ordered Mg₀.₅Zn₀.₅O (R3m), (0001) plane strained biaxially by +1.6%; DFT (PBE); V/N: 12.7 Å³ per atom
HfZnO₃ (R32), +2.25% [0001] uniaxial strain; hybrid DFT (HSE06); theoretical band gap Eg: 5.21 eV
HfW₃O₈ (Immm); DFT (r2SCAN); mean density of states in a window of roughly ±0.4 eV centred on EF: 0.380 states/eV per atom
Al₈AsPSb₆ (Amm2), under +1.8% shear between [001] and [100]; DFT (r2SCAN) (remark: doubtful); hole effective mass mh* harmonically averaged over directions: 0.338 m0
TiPtS₂Se₂ (C2/m); DFT-LDA; V/N: 19.4 Å³ per atom
ordered Ga₀.₅In₁.₅O₃ (R3); DFT (r2SCAN); V/N: 12.0 Å³ per atom
Cu₄MgSn (P6̄m2), under 10 GPa pressure; DFT (r2SCAN); mean density of states in a window of roughly ±0.2 eV centred on EF: 0.146 states/eV per atom
GaAlP2 (P3m1), +1.5% uniaxial strain along [11-20]; optB88-vdW; hole effective mass mh* harmonically averaged over directions: 0.302 m0
TaMoS4 (Pm), -1.2% biaxial strain in the (001) plane; PBE+D3(BJ); V/N: 17.4 Å³ per atom
CsCl-type RuSi (Pm-3m), -4.5% uniaxial strain along [001]; DFT (PBEsol); lowest zone-center optical phonon frequency (negative if imaginary): 259.9 1/cm
cubic double perovskite Sr₂GaSbO₆; HSE06@PBE; theoretical band gap Eg: 2.83 eV [lab value: Sr2GaSbO6 (I4/m): band gap = 3.52 eV (powder, 295 K, diffuse reflectance)]
Nb₅S₈, two-dimensional crystal, in-plane εxx = εyy = +3.2%; WC; mean density of states in a window of roughly ±0.2 eV centred on EF: 0.463 states/eV per atom
α-germanium(II) sulfide; DFT-LDA (remark: doubtful: the k-points may have missed a band edge, or a crossing of bands); hole effective mass mh* harmonically averaged over directions: 0.404 m0 [lab value: hole mass = 2.44 m_e (orthorhombic layered, along c, 77 K, ARPES)]
Sr₂TiPbO₆ (Fm3̄m); SevenNet-0 (machine-learned potential); lowest zone-center optical phonon frequency (negative if imaginary): -159.1 1/cm
ordered Ta₀.₅Nb₀.₅N (P6̄m2), +2% biaxial (0001) strain at constant perpendicular cell length; DFT (PBE); avg. NN distance rNN: 2.239 Å; minimum first-shell coordination distance d_min of Ta: 2.237 Å; maximum distance from Ta to its first-shell neighbors: 2.237 Å
rhombohedral perovskite lanthanum aluminium oxide, (0001) plane strained biaxially by +1%; DFT-LDA; theoretical band gap Eg: 3.92 eV [lab value: unstrained LaAlO3 (perovskite, R-3c): band gap = 5.6 eV]
Sb (Pm-3m); r2SCAN+SOC; average band velocity magnitude at EF: 15.81 10⁵ m/s
Ni₉GaAl₂ (P4/mmm), +3% [100] uniaxial strain; DFT-LDA; c-axis lattice parameter: 10.35 Å; calculated density: 8.457 g/cc; avg. NN distance rNN: 2.437 Å; minimum first-shell coordination distance d_min of Ga: 2.438 Å; maximum distance from Ga to its first-shell neighbors: 2.492 Å; mean transverse strain ε_trans: -1.135 %
t-hafnium(IV) oxide; revPBE (remark: doubtful: it includes the strain energy of another functional's geometry); E_form: -3.26 eV/atom [lab value: HfO2 (phase not stated): formation enthalpy = -266 kcal/mol (298 K)]
TiIr₄Al (F4̄3m), same cell size and shape as TiCo₄Al; DFT (r2SCAN); avg. NN distance rNN: 2.438 Å; mean bond length between the Ir site and its 6 nearest neighbours: 2.308 Å
ordered Mg₀.₅Cd₀.₅Se (R3m); DFT (PBE) (remark: without LO-TO splitting); ω_max(Γ): 268 1/cm
ordered Sn₁.₅Ge₀.₅C (I4̄m2), +2% [110] uniaxial strain; DFT (PBE); V/N: 21.1 Å³ per atom
SnPtS₄ (P2/m), (001) plane strained biaxially by -2%; HSE06@PBE; theoretical minimum vertical band gap: 1.554 eV
Ca3SiSe (P3m1); DFT (r2SCAN); E_form: -0.96 eV/atom